Calculations on Mo2 S3 Se1 [P3m1] (+3% strain applied along the [1$\bar{1}$00] axis) with GFN1-xTB (tight binding) (remark: doubtful: it relaxed to a cell whose proportions differ from the given one's by over 8%; without LO-TO splitting) yield a highest Γ-point phonon frequency of 391 cm⁻¹. With DFT-PBEsol, we obtain for NbMoN2 [P-3m1] (at 10 GPa) a volume of 9.9 Å³/atom. Calculations on B1 In1 N2 [R3] (external pressure of 10 GPa) with PBE+D3(BJ) yield a DOS near E$_F$ (about ±0.4 eV) of 0.048 states/eV per atom. Calculations on Ga2TeSe [P-3m1] (+3.6% biaxial strain in the (0001) plane, other dimensions held) with PET-OMAD-S+D3(BJ) (machine-learned potential) yield a softest optical mode frequency at q = 0 (negative if unstable) of 12.91 cm⁻¹. With DFT-PBE, we obtain for LaBiAl2O6 [P42/mcm] a harmonic mean of the directional hole effective masses of 1.058 m0. Measurements on WO2 (P21/c) find a volume of 11.09 Å³/atom (diffraction). Calculations on rutile-type WO$_2$ with DFT-PBEsol yield a volume of 10.9 Å³/atom. Calculations on HfTiGe2 [Pmma] (+1.5% biaxial strain in the (001) plane, other dimensions held) with DFT-PBE yield a mean nearest-neighbour distance of 2.743 angstrom, a shortest Hf–neighbor distance in the first coordination shell of 2.743 angstrom and a longest Hf–X distance (X = first-shell neighbor) of 2.743 angstrom. Measurements on LiCl (Fm-3m) find a highest zone-centre phonon of 201 cm⁻¹ (film, far-infrared transmission). With PBE+D3(BJ), we obtain for B1 LiCl (remark: without LO-TO splitting) a highest Γ-point phonon frequency of 225 cm⁻¹. Calculations on Hf$_3$ZrSe$_8$ (hafnium zirconium selenide) [I$\bar{4}$2m] with DFT-PBE yield a harmonic mean of the directional hole effective masses of 0.290 m0. Measurements on SrTiO3 (Pm-3m) find a formation enthalpy of -1672.4 kJ/mol (298 K). Calculations on tetragonal SrTiO3 [I4/mcm] with revPBE yield a formation energy per atom of -3.14 eV per atom. Calculations on In3Al2P5 [R3m] (+1.6% uniaxial strain along [0001]) with DFT-PBEsol yield a volume of 23.5 Å³/atom. With rVV10, we obtain for VMoCl$_6$ (vanadium molybdenum chloride) [P$\bar{3}$1m] (biaxially strained by -2% in the (10$\bar{1}$0) plane) a volume of 22.9 Å³/atom. With PET-OMat-S (machine-learned potential), we obtain for Fe$_2$CoNi intermetallic [P4/mmm] (biaxially strained by +0.5% in the (100) plane) a strain energy of -0.011 meV/atom and an average in-plane stress (tensile positive) of -0.011 GPa. Calculations on Pb$_3$Ti$_2$SnO$_9$ (lead titanium tin oxide) [Pm] with MACE-MPA-0 (machine-learned potential) yield a softest optical mode frequency at q = 0 (negative if unstable) of 40.20 cm⁻¹. With optB88-vdW, we obtain for Sc2 Se1 Te1 [P3m1] (-2.25% strain applied along the [1$\bar{1}$00] axis) a DOS near E$_F$ (about ±0.4 eV) of 0.598 states/eV per atom. With MACE-MPA-0 (machine-learned potential), we obtain for SnNbGe$_2$ (tin niobium germanide) [P$\bar{4}$m2] a volume of 27.7 Å³/atom. Calculations on Ga$_4$Al$_3$As$_7$ (gallium aluminum arsenide) [R3m] (R3m atomic arrangement with 43% mixed pairs) with PET-MAD-S 1.6+D3(BJ) (machine-learned potential) yield a formation energy per atom of -0.51 eV per atom. With PBE+D3(BJ), we obtain for Ge1 O4 Si1 [Cmmm] (applied [001]–[100] shear of +2.25%) a softest optical mode frequency at q = 0 (negative if unstable) of 161.5 cm⁻¹. When Ag (Fm-3m) is measured, the volume is 17.05 Å³/atom (293 K, diffraction). Calculations on fcc Ag with DFT-PBE yield a volume of 17.8 Å³/atom. Calculations on SnBeS$_2$ (tin beryllium sulfide) [P$\bar{6}$m2] with DFT-PBE yield a harmonic mean of the directional hole effective masses of 1.750 m0. With vdW-DF, we obtain for S4 Se4 Sn3 Zr1 [P$\bar{3}$m1] (lattice parameters set to Sn$_3$GeS$_4$Se$_4$ values) a harmonic mean of the directional hole effective masses of 0.625 m0. Calculations on LiPtInPb [F-43m] with PBE+SOC yield a DOS near E$_F$ (about ±0.2 eV) of 0.335 states/eV per atom and an average Fermi velocity of 7.555 10⁵ m/s. Calculations on Ba$_3$HfTi$_2$O$_9$ (barium hafnium titanium oxide) [Amm2] (+2% [001] uniaxial strain, lateral dimensions fixed) with DFT-PBE yield a mean nearest-neighbour distance of 2.129 angstrom, a shortest Hf–neighbor distance in the first coordination shell of 2.036 angstrom and a longest Hf–X distance (X = first-shell neighbor) of 2.206 angstrom. Calculations on ScZnGaO$_4$ (scandium zinc gallium oxide) [R3m] with DFT-PBEsol yield a volume of 11.6 Å³/atom. Calculations on P-AuBr (biaxially strained by -2.4% in the (001) plane) with PBE+D3(BJ) yield a m$_e$* of 0.60 m0. With Stillinger-Weber (force field), we obtain for Cd3 Hg3 Se2 Te4 [P3m1] a volume of 31.8 Å³/atom. When unstrained CoSi2 (Fm-3m) is measured, the volume is 12.87 Å³/atom (diffraction). Calculations on fluorite-type CoSi$_2$ (biaxially strained by -1% in the (001) plane) with PW91 yield a volume of 12.9 Å³/atom. Calculations on delafossite-type CuTaN$_2$ (ε$_{biax}$ = +1.6% in the (10$\bar{1}$0) plane, all other strains zero) with GLLB-SC (remark: doubtful) yield a m$_e$* of 0.49 m0. With PET-OMAD-S (machine-learned potential), we obtain for Ge1 Si1 Ta1 Ti1 [Pmm2] (biaxially strained by +0.8% in the (010) plane) a strain energy of 0.999 meV/atom and an average in-plane stress (tensile positive) of 1.289 GPa. Experiment gives Mo1 S1 Se1 (P3m1) an optical gap of 1.68 eV (film, 1 layer, photoluminescence). With GW (G0W0@PBE), we obtain for Mo1 S1 Se1 [P$\bar{6}$m2] (biaxially strained by +0.75% in the (0001) plane) a calculated energy gap of 0.94 eV. Calculations on Li$_2$CaMn$_3$O$_8$ (lithium calcium manganese oxide) [R$\bar{3}$m] with SevenNet-l3i5 (machine-learned potential) yield a C$_{44}$ of 25.26 GPa, a ν$_H$ of 0.275, an aggregate compressional wave velocity V$_P$ of 6.287 km s⁻¹, a transverse elastic wave velocity in the polycrystal of 3.502 km s⁻¹ and a Θ$_D$ (elastic) of 507.5 K. Calculations on marcasite-type RuSb$_2$ with DFT-PBEsol yield a softest optical mode frequency at q = 0 (negative if unstable) of 88.14 cm⁻¹.